We ran GGA-PBEsol on Ge incorporated on the P sublattice in ordered InAs0.25P0.75 [P-43m, cubic] (1 in 12) and found that its calculated E_gap (HOMO-LUMO) is 0.000 eV.
When griceite (LiF) is calculated with GW (G0W0@PBE), the calculated electronic band gap is 13.2 eV. When LiF (Fm-3m) is measured, the band gap is 14.2 eV.
When alpha-PbO [P4/nmm] is calculated with PBE0@PBE, the calculated lowest direct band-gap energy E_dir is 3.911 eV. Experiment gives PbO (P4/nmm) a smallest direct gap of 2.84 eV (300 K, optical absorption).
When Ge incorporated on the Al sublattice (site 5 of 6) in ordered AlAs0.5Sb0.5 [Cm, monoclinic] (4.17% Ge) is calculated with r²SCAN, the calculated largest eigenvalue gap in the neighborhood of the Fermi level is 0.764 eV and the calculated E_gap (HOMO-LUMO) is 0.000 eV.